DFT results

Q: What does PET-OMat-S (machine-learned potential) give for GaN (gallium mononitride) (+1% [11-20] uniaxial strain) (remark: without LO-TO splitting)?
A: The highest-frequency Γ mode without LO–TO splitting is 668 cm^-1.
In experiments on unstrained GaN (P63mc), the highest zone-centre phonon is 692 cm⁻¹ (300 K, inelastic x-ray scattering).

Task: estimate the PET-OMat-S (machine-learned potential) result for ordered Sn0.5Ge2.5N4 in R-3m, no. 166 (remark: without LO-TO splitting).
Answer: highest-frequency Γ mode without LO–TO splitting 763 cm^-1

Q: What does GFN1-xTB (tight binding) give for ordered In0.2Al0.8P in R3m, no. 160 (remark: without LO-TO splitting)?
A: The highest-frequency Γ mode without LO–TO splitting is 410 cm^-1.

Q: What does EAM (force field) give for Ta4NiAl11 in C222 (remark: doubtful: it relaxed to a cell whose proportions differ from the given one's by over 8%; without LO-TO splitting)?
A: The highest-frequency Γ mode without LO–TO splitting is 325 cm^-1.

Q: What does r2SCAN give for an atomically thin sheet of LuTe3 (lutetium tritelluride) (remark: without LO-TO splitting)?
A: The highest-frequency Γ mode without LO–TO splitting is 201 cm^-1.

Task: estimate the MACE-MPA-0 (machine-learned potential) result for Ti2NbCo8Cu in Pmm2 (remark: without LO-TO splitting).
Answer: highest-frequency Γ mode without LO–TO splitting 358 cm^-1

Q: What does PBEsol give for MgBi in P-6m2, no. 187 ((0001) biaxial strain, ε = -1%) (remark: without LO-TO splitting)?
A: The highest-frequency Γ mode without LO–TO splitting is 200 cm^-1.

Task: estimate the PBEsol result for Ru3Sb in Pmmn, no. 59 (remark: without LO-TO splitting).
Answer: highest-frequency Γ mode without LO–TO splitting 239 cm^-1

Q: What does MACE-MPA-0+D3(BJ) (machine-learned potential) give for CsSnI2Br in P4/mmm (+1.6% biaxial strain in the (001) plane) (remark: without LO-TO splitting)?
A: The highest-frequency Γ mode without LO–TO splitting is 55 cm^-1.

Task: estimate the PBE result for C11b molybdenum digermanide ((001) biaxial strain, ε = -1%) (remark: without LO-TO splitting).
Answer: highest-frequency Γ mode without LO–TO splitting 247 cm^-1

Task: estimate the CHGNet 0.3.0 (machine-learned potential) result for HgIn in P-6m2, no. 187 (remark: without LO-TO splitting).
Answer: highest-frequency Γ mode without LO–TO splitting 33 cm^-1

Q: What does PET-OMAD-S+D3(BJ) (machine-learned potential) give for SrHfSb2Te2 in P4mm, no. 99 ((100) biaxial strain, ε = -1.5%) (remark: without LO-TO splitting)?
A: The highest-frequency Γ mode without LO–TO splitting is 172 cm^-1.

Q: What does MACE-MPA-0 (machine-learned potential) give for an atomically thin sheet of NbWS4 (remark: without LO-TO splitting)?
A: The highest-frequency Γ mode without LO–TO splitting is 382 cm^-1.

Q: What does GFN1-xTB (tight binding) give for SiGe in I-4m2 (remark: without LO-TO splitting)?
A: The highest-frequency Γ mode without LO–TO splitting is 433 cm^-1.
In experiments on Si0.5Ge0.5 (diamond-type random alloy, Fd-3m), the highest zone-centre phonon is 490 cm⁻¹ (film, 300 K, Raman scattering).

Q: What does GFN1-xTB (tight binding) give for CuAu-ordered In0.5Ga0.5P in P-4m2, no. 115 (remark: without LO-TO splitting)?
A: The highest-frequency Γ mode without LO–TO splitting is 334 cm^-1.
In the lab, In0.5Ga0.5P (alloy, F-43m) shows a highest zone-centre phonon of 372 cm⁻¹ (infrared transmission).

Task: estimate the MACE-MPA-0 (machine-learned potential) result for ordered CuTe0.5Se0.5 in P-6m2, no. 187 (remark: doubtful: it relaxed to a cell whose proportions differ from the given one's by over 8%; without LO-TO splitting).
Answer: highest-frequency Γ mode without LO–TO splitting 137 cm^-1

Task: estimate the PBE result for ordered Mg0.25Cd0.75Se in Amm2, no. 38 (remark: without LO-TO splitting).
Answer: highest-frequency Γ mode without LO–TO splitting 264 cm^-1

Task: estimate the PET-OMAD-S (machine-learned potential) result for HfTi2TaSi4 in Pmmm, no. 47 (remark: without LO-TO splitting).
Answer: highest-frequency Γ mode without LO–TO splitting 377 cm^-1

Q: What does PBE give for Ti2O3 (dititanium trioxide) in R-3m, no. 166 (remark: without LO-TO splitting)?
A: The highest-frequency Γ mode without LO–TO splitting is 871 cm^-1.
When Ti2O3 (R-3c) is measured, the highest zone-centre phonon is 567 cm⁻¹ (298 K, Eg mode, Raman).

Q: What does PBEsol give for fct CoPt (remark: without LO-TO splitting)?
A: The highest-frequency Γ mode without LO–TO splitting is 224 cm^-1.

Task: estimate the SevenNet-l3i5 (machine-learned potential) result for Cd3SiO in Pm-3m (remark: without LO-TO splitting).
Answer: highest-frequency Γ mode without LO–TO splitting 366 cm^-1

Q: What does CHGNet 0.3.0 (machine-learned potential) give for PbSnS2 in R-3m, no. 166 (remark: without LO-TO splitting)?
A: The highest-frequency Γ mode without LO–TO splitting is 184 cm^-1.

Q: What does PBE give for Cd3In in Pm-3m, no. 221 (remark: without LO-TO splitting)?
A: The highest-frequency Γ mode without LO–TO splitting is 109 cm^-1.

Task: estimate the PBE result for ordered Cd0.5Hg0.5Se0.5Te0.5 in P3m1, no. 156 (remark: without LO-TO splitting).
Answer: highest-frequency Γ mode without LO–TO splitting 161 cm^-1